First-principles data

Q: What does r²SCAN+D3(BJ) give for AsSbSeTe₂ (space group Cm)?
A: The mean atomic volume is 29.8 Å3/atom.

Task: estimate the DFT-HSE06 result for Pd4Ag (space group C2/m).
Answer: mean atomic volume 15.4 Å3/atom

Task: estimate the B3LYP result for ferroelectric LiO₃Ta.
Answer: mean atomic volume 10.8 Å3/atom
Measurements on it find a volume of 10.56 Å³/atom (diffraction).

Q: What does DFT-PBEsol give for CaAg2SiSe2S2 (space group C2)?
A: The mean atomic volume is 21.9 Å3/atom.

Task: estimate the r²SCAN+D3(BJ) result for InKSe₄TaTl (space group I222).
Answer: mean atomic volume 30.4 Å3/atom

Q: What does DFT-PBEsol give for BiNiY (space group P6₃/mmc)?
A: The mean atomic volume is 21.5 Å3/atom.

Task: estimate the DFT-HSE06 result for ST12 Ge (-1.5% biaxial strain in the (001) plane).
Answer: mean atomic volume 20.3 Å3/atom
As measured, unstrained Ge (P43212) has a volume of 20.45 Å³/atom (diffraction).

Task: estimate the DFT-r2SCAN result for PdSe₂Te₃ (space group P2/m).
Answer: mean atomic volume 27.5 Å3/atom

Q: What does DFT-PBEsol give for AgRbS₄Sb₂ (space group C2)?
A: The mean atomic volume is 29.4 Å3/atom.

Q: What does r²SCAN+SOC give for Ag₂AlSr (space group R3m)?
A: The mean atomic volume is 25.4 Å3/atom.

Q: What does PET-OMat-S (machine-learned potential) give for Cl₂I₄Rb₂Zr (space group C2/m)?
A: The mean atomic volume is 41.7 Å3/atom.

Q: What does DFT-r2SCAN give for BeMg₄SSe₄ (space group R3m)?
A: The mean atomic volume is 23.7 Å3/atom.

Task: estimate the DFT-r2SCAN result for CsK2Br3 (space group Immm).
Answer: mean atomic volume 40.6 Å3/atom

Task: estimate the EAM (force field) result for CoNi₇ (space group Fm3̄m).
Answer: mean atomic volume 10.9 Å3/atom

Q: What does DFT (LDA) give for Cs3RbAs4H4 (space group P1)?
A: The mean atomic volume is 25.0 Å3/atom.

Task: estimate the DFT-HSE06 result for Ga₂O₃ (space group Ia3̄).
Answer: mean atomic volume 9.9 Å3/atom
Measurements on Ga2O3 (C2/m) find a volume of 10.44 Å³/atom (273 K, diffraction).

Q: What does DFT-HSE06 give for K₃O₈V₂Y (space group P3̄m1)?
A: The mean atomic volume is 16.5 Å3/atom.
Experiment gives it a volume of 16.37 Å³/atom (293 K, diffraction).

Q: What does DFT-r2SCAN give for In2Ga2PAs3 (space group P3m1)?
A: The mean atomic volume is 24.9 Å3/atom.

Task: estimate the PBEsol+D3(BJ) result for BaS₃ (space group Aea2).
Answer: mean atomic volume 25.6 Å3/atom
Experiment gives BaS3 (P21212) a volume of 24.16 Å³/atom (diffraction).

Q: What does r²SCAN+SOC give for Fr2PdH6 (space group Fm-3m) (at 3 GPa)?
A: The mean atomic volume is 18.2 Å3/atom.

Task: estimate the DFT-r2SCAN result for Mg6NPBi2 (space group Fm-3m).
Answer: mean atomic volume 19.9 Å3/atom

Task: estimate the HISS result for L21 Ru₂SnZr (+0.5% biaxial strain in the (001) plane).
Answer: mean atomic volume 16.4 Å3/atom

Task: estimate the PET-MAD-S 1.6+D3(BJ) (machine-learned potential) result for ordered K₂Si₀.₅Ge₀.₅P₂ (space group I222) (+1% uniaxial strain along [001]).
Answer: mean atomic volume 27.2 Å3/atom

Q: What does r²SCAN+SOC give for BiCsF₆Rb₂ (space group R3)?
A: The mean atomic volume is 23.2 Å3/atom.

Task: estimate the DFT-PBEsol result for InSb₃Ti₂ (space group P4̄m2).
Answer: mean atomic volume 21.2 Å3/atom

Task: estimate the r²SCAN+D3(BJ) result for GaHRbSb (space group P3m1).
Answer: mean atomic volume 25.7 Å3/atom

Q: What does DFT-r2SCAN give for IrMo (space group P4/mmm)?
A: The mean atomic volume is 14.8 Å3/atom.
In the lab, IrMo (Pmma) shows a volume of 14.64 Å³/atom (diffraction).

Task: estimate the DFT-PBEsol result for As₅In₇P₂ (space group R3m).
Answer: mean atomic volume 27.4 Å3/atom

Task: estimate the DFT-HSE06 result for MgZrPd2 (space group I4/mmm).
Answer: mean atomic volume 17.3 Å3/atom

Q: What does DFT-PBEsol give for β-N₄Si₃ (space group P6₃/m) (-0.75% uniaxial strain along [11-20])?
A: The mean atomic volume is 10.4 Å3/atom.
In experiments on unstrained N4Si3 (P63/m), the volume is 10.42 Å³/atom (diffraction).

Task: estimate the DFT-PBEsol result for AlZn₃ (space group I4/mmm).
Answer: mean atomic volume 14.8 Å3/atom

Task: estimate the TM result for BiLaO₄ (space group C2/c).
Answer: mean atomic volume 14.9 Å3/atom